Computed values

C₆H₁₀N₂₂O₄ in P1̄, no. 2, at 3 GPa / PET-OMAD-S+D3(BJ) (machine-learned potential) / volume per atom 8.4 A^3/atom [experimental value: C6H10N22O4 (P-1) at ambient pressure: volume = 10.11 Å³/atom (173 K, diffraction)]
In₄NPBi₂ in P3m1, no. 156, at 8 GPa / PET-OMAD-S (machine-learned potential) / volume per atom 22.0 A^3/atom
AgCuCl6 in P312 / DFT-PBEsol / volume per atom 20.4 A^3/atom
WMo2S2Te4 in P3m1, -1% uniaxial strain along [11-20] / vdW-DF2 / volume per atom 26.4 A^3/atom
Cu₃Ni₃Sn₂ in Pm, no. 6 / DFT-r2SCAN / volume per atom 13.2 A^3/atom
In₂GaAlP₄ in R3m, no. 160, -1.6% biaxial strain in the (0001) plane / PET-OMAD-S (machine-learned potential) / volume per atom 22.3 A^3/atom
PtIn₂GeO₆ in R3, no. 146, +2.4% uniaxial strain along [0001] / r2SCAN+D3(BJ) / volume per atom 11.9 A^3/atom
hexagonal lithium antimonide, +1.2% biaxial strain in the (0001) plane / PET-MAD-S 1.6 (machine-learned potential) / volume per atom 20.1 A^3/atom [experimental value: unstrained Li3Sb (P63/mmc): volume = 19.88 Å³/atom (diffraction)]
Fe₃GaTl₂ in P4/mmm, no. 123 / DFT-PBEsol / volume per atom 15.4 A^3/atom
Ru₄FeGa₅ in P4/mmm, no. 123 / PET-OMat-S (machine-learned potential) / volume per atom 13.7 A^3/atom
K₂NaNF₆ in Fm3̄m, no. 225 / DFT-PBEsol / volume per atom 12.8 A^3/atom
CaYZn2Ga2 in P-3m1, +2% biaxial strain in the (0001) plane / DFT-r2SCAN / volume per atom 21.3 A^3/atom
C₁₄H₄S₁₂ in P1̄, no. 2, at 4 GPa / rVV10 / volume per atom 13.0 A^3/atom [experimental value: C14H4S12 (P-1) at ambient pressure: volume = 15.67 Å³/atom (292 K, diffraction)]
PbSiP₂ in P3m1, no. 156, -4.5% biaxial strain in the (0001) plane / rev-vdW-DF2 / volume per atom 24.0 A^3/atom
HgTl2PbBr4 in C2/m / DFT-PBEsol / volume per atom 32.3 A^3/atom
La2Mn2CSi2 in C2/m / DFT-PBEsol / volume per atom 17.5 A^3/atom